DFT results

With r2SCAN+rVV10, we obtain for NbTeCl [R3m] a mean atomic volume of 24 Å³/atom.

Calculations on monoclinic LiBrO3·H2O [Cm, monoclinic] with rev-vdW-DF2 yield a mean atomic volume of 11 Å³/atom.

Calculations on tetragonal MoBe12 [I4/mmm, tetragonal] with r2SCAN yield a mean atomic volume of 8 Å³/atom.

With r2SCAN+rVV10, we obtain for tetragonal SrIn4I6 [P4/mnc, tetragonal] a mean atomic volume of 38 Å³/atom.

Calculations on trigonal GeAsTe [P3m1, trigonal] with r2SCAN yield a mean atomic volume of 27 Å³/atom.

Calculations on KNaS [P4/nmm] with r2SCAN yield a mean atomic volume of 26 Å³/atom.

Calculations on rhombohedral zinc orthotellurate [R3, rhombohedral] with r2SCAN+rVV10 yield a mean atomic volume of 11 Å³/atom. In the lab, Zn3TeO6 (C2/c) shows a volume of 11.32 Å³/atom (293 K, diffraction).

With r2SCAN, we obtain for cubic indium monosulfide [Fm-3m, cubic] a mean atomic volume of 22 Å³/atom. In experiments on InS (Pnnm), the volume is 23.29 Å³/atom (diffraction).

Calculations on rhombohedral TlAcTe2 [R-3m, rhombohedral] with r2SCAN+rVV10 yield a mean atomic volume of 40 Å³/atom.

Calculations on AlHfTe [P4/nmm] with r2SCAN+rVV10 yield a mean atomic volume of 22 Å³/atom.

With r2SCAN, we obtain for Cs2PbF4 [Pbcn] a mean atomic volume of 25 Å³/atom.

With r2SCAN, we obtain for rhombohedral ordered K0.7Na0.3Cl [R-3m, rhombohedral] a mean atomic volume of 28 Å³/atom.

With HSE06, we obtain for tetragonal Sr2La2P3H [P4/mmm, tetragonal] a mean atomic volume of 27 Å³/atom.

Calculations on cubic YSb7 [Pm-3m, cubic] with PBE yield a mean atomic volume of 31 Å³/atom.

Calculations on Ca5Pd6Ge6 [Im-3m] with r2SCAN yield a mean atomic volume of 20 Å³/atom. In the lab, it shows a volume of 19.88 Å³/atom (293 K, diffraction).

With r2SCAN+rVV10, we obtain for rhombohedral ordered PtSe0.5S1.5 [R-3m, rhombohedral] a mean atomic volume of 21 Å³/atom.